Calculations on BiSbS4 (space group Cm) with HSE06+D3 yield a mean interatomic distance between bismuth and its 5 nearest neighbouring atoms of 2.765 Å and a mean interatomic distance between antimony and its 5 nearest neighbouring atoms of 2.690 Å.
With PBEsol, we obtain for LaNi2SbC (space group Cmcm) a polycrystalline transverse sound velocity of 2.506 km s⁻¹ and a θD from elastic constants of 328.4 K.
Calculations on a neutral vacant gallium site in Mg3PdGa2Al3 (space group P31m) (27-atom supercell, referenced to the pure elements) with r²SCAN yield a defect formation enthalpy ΔHf of 1.31 eV.
With Stillinger-Weber (force field), we obtain for ordered ZnSe0.2Te0.8 (space group I-4m2) a mean atomic volume of 27.2 A^3/atom.
Calculations on a (0 0 1) slab of NaFeGe2O6 pyroxene (t_film = 10.5 Å) with HISS (remark: not the ground state) yield a calculated electronic band gap of 2.64 eV.
Calculations on a neutral vacant molybdenum site (3-fold site) in Ta3Mo3Al2C4 (space group P-3m1) (48-atom supercell, referenced to the pure elements) with r2SCAN+SOC yield a defect formation enthalpy ΔHf of 1.19 eV.
With PBEsol, we obtain for Cs2AgAuCl2F4 (space group Fmmm) a mean atomic volume of 22.7 A^3/atom.
Calculations on the (101) surface of Co2TlSe2 (space group I4/mmm) (3.6 Å film) with BEEF-vdW (remark: doubtful: it includes the strain energy of another functional's geometry) yield a surface energy σ of 0.49 J/m^2.
Calculations on a (1 0 0) slab of AlBN2 (space group P-4m2) (t_film = 9.8 Å) with HSE06 yield a surface energy σ of 1.96 J/m^2.
With HSE06, we obtain for the (110) surface of BaZrF6 (space group Cmme) (12.6 Å film) a surface energy σ of 0.27 J/m^2.
Calculations on a neutral vacant lanthanum site in LaTi2Ir2 (space group I4/mmm) (25-atom supercell) with PBEsol yield a DOS near EF (about ±0.4 eV) of 0.872 states/eV per atom.
Calculations on P substituting for O in Ba2BiTaO6 (space group R-3) (1 in 24) with r2SCAN+rVV10 yield a calculated largest gap near EF of 1.732 eV and a calculated highest occupied to lowest unoccupied eigenvalue gap of 0.000 eV. When Ba2BiTaO6 (R-3) is measured, the band gap is 3.2 eV (film, 40 nm, optical absorption).
With r2SCAN+SOC, we obtain for a (0001) slab of TaSn2 (space group P6422) (t_film = 12.3 Å) a DOS near EF (about ±0.2 eV) of 0.711 states/eV per atom.
Calculations on a (0 1 0) slab of ordered Mg0.5Hg0.5S (space group Pna21) (t_film = 8.1 Å) with AM05 yield an IP of 6.10 eV.
With MACE-MPA-0 (machine-learned potential), we obtain for a calcium-for-lanthanum substitution in double perovskite MgLa2GeO6 (on 1 of 8 sublattice sites) a substitution energy of 1.92 eV.
Calculations on a freestanding sheet of CoSeS (space group P3m1) (number of layers: 2) with LDA yield a calculated electronic band gap of 0.00 eV.